Simulation summary

## KAlO<sub>2</sub> (P4<sub>1</sub>2<sub>1</sub>2)
r2SCAN meta-GGA results
average volume per atom: 14.6 Å³/atom
measured: KAlO2 (Pbca): volume 14.35 Å³/atom (diffraction)

## ScTiZr<sub>6</sub>Cu<sub>4</sub> (I4mm)
r2SCAN meta-GGA results
ΔE<sub>f</sub>: -0.12 eV atom⁻¹